First-principles data

With DFT-PBE, we obtain for ordered GaAs₀.₅Sb₀.₅ (R3m) (+4.5% uniaxial strain along [0001], other dimensions held) a mean density of states in a window of roughly ±0.2 eV centred on E_F of 0.037 states/eV per atom.

Calculations on W₂NbCN₂ (Cm) (Cm order with 67% unlike pairs) with DFT-PBE yield a mean density of states in a window of roughly ±0.4 eV centred on E_F of 0.385 states/eV per atom and a configurational energy (Pm ordering taken as zero) of 10.39 meV atom⁻¹.

Calculations on wurtzite cadmium selenide (P6₃mc) (+2% uniaxial strain along [0001]) with WC yield a calculated band gap of 0.4 eV. In the lab, unstrained CdSe (α, P63mc) shows a band gap of 1.74 eV (298 K).

Calculations on NbMoCN (R3m) with DFT-PBE yield an atomic volume of 11 Å^3/atom.

With DFT (r2SCAN), we obtain for MoMnN (P2/c) a net magnetic moment μ of 0.9 μB/atom.

Calculations on SnGeSi (P3m1) with PET-OMAD-S (machine-learned potential) yield an enthalpy of formation of 0.1 eV/atom.

Calculations on rock-salt scandium nitride with DFT-PBE yield a v_L (polycrystal) of 9.778 km s⁻¹, an aggregate shear-wave velocity V_S of 6.076 km s⁻¹ and a Debye temperature Θ_D from the average sound velocity of 883.0 K. In the lab, it shows a Debye temperature of 721 K.

With DFT-PBEsol, we obtain for quartz-type germanium dioxide (+2% biaxial strain in the (0001) plane) an atomic volume of 14 Å^3/atom. In experiments on unstrained GeO2 (P3221), the volume is 13.53 Å³/atom (diffraction).

Calculations on CoCu₃Al₈ (C2) with MACE-MPA-0 (machine-learned potential) yield an atomic volume of 15 Å^3/atom.

Calculations on hafnium monosulfide (HfS) (Fm3̄m) with DFT-PBEsol (remark: doubtful: it includes the strain energy of another functional's geometry) yield an energy relative to the P6̄m2 phase of 395.1 meV atom⁻¹.

Calculations on CsLuCuO₃ (Imm2) with DFT-PBE yield an atomic volume of 16 Å^3/atom.

With MACE-MPA-0 (machine-learned potential), we obtain for PdNi7Si8 (Cm) (remark: without LO-TO splitting) a highest optical phonon frequency at Γ of 370 cm-1.

With DFT-PBE, we obtain for In₂GaAl₂Sb₅ (Cm) an atomic volume of 33 Å^3/atom.

With DFT (r2SCAN), we obtain for Hf3V2N5 (Immm) (on the lattice of Ti3V2N5) a mean density of states in a window of roughly ±0.2 eV centred on E_F of 0.604 states/eV per atom.

Calculations on CaIrS₂O (Cmcm) (at 2.5 GPa) with DFT (r2SCAN) yield a lattice parameter along the a axis of 3.589 Å, a unit-cell edge length b of 11.12 Å, a c of 7.964 Å, a mass density of 6.529 g/cm³, a mean nearest-neighbor separation of 2.257 Å and a minimum first-shell coordination distance d_min of Ir of 2.166 Å.

With DFT-PBE, we obtain for Ga4SbAs3 (P-43m) a lattice parameter along the a axis of 5.872 Å, a mass density of 5.129 g/cm³ and a mean nearest-neighbor separation of 2.530 Å.

Calculations on SnS2 (Fd-3m) with PET-OMat-S (machine-learned potential) (remark: without LO-TO splitting) yield a highest optical phonon frequency at Γ of 306 cm-1. In the lab, SnS2 (P-3m1) shows a highest zone-centre phonon of 339 cm⁻¹ (single crystal, room-temperature far-infrared reflectivity).

With DFT-PBE, we obtain for Zr4AlC3 (P63/mmc) an enthalpy of formation of -0.8 eV/atom.

Calculations on ordered Hf₀.₄Zr₀.₆O₂ (C2/m) with SevenNet-l3i5 (machine-learned potential) yield an enthalpy of formation of -3.4 eV/atom.

Calculations on Au₃Ag₅Sn₈ (Pm) with DFT-PBEsol yield a mean density of states in a window of roughly ±0.4 eV centred on E_F of 0.345 states/eV per atom.

Calculations on Cu₂SnGeO₆ (R3) with SevenNet-l3i5+D3(BJ) (machine-learned potential) yield a min. optical phonon freq. at Γ (imag. as negative) of 97.06 cm-1.

With DFT-PBE, we obtain for GeSiO4 (P63) (-1.5% biaxial strain in the (0001) plane, other dimensions held) a m_e* of 0.55 m₀.

Calculations on Fe6GaSn (P-6m2) (spins alternating (0001) planes) with DFT-PBEsol yield a mass density of 8.842 g/cm³ and a mean nearest-neighbor separation of 2.493 Å.

With rVV10, we obtain for InSc₅N₅Sb (P3m1) a mean density of states in a window of roughly ±0.4 eV centred on E_F of 0.179 states/eV per atom, a shear modulus (VRH average) of 34.82 GPa, an isotropic Young's modulus in the Voigt–Reuss–Hill (VRH) scheme of 94.37 GPa, a second-order elastic constant C11 of 156.0 GPa, a second-order elastic constant C12 of 88.64 GPa and a second-order elastic constant C13 of 86.05 GPa.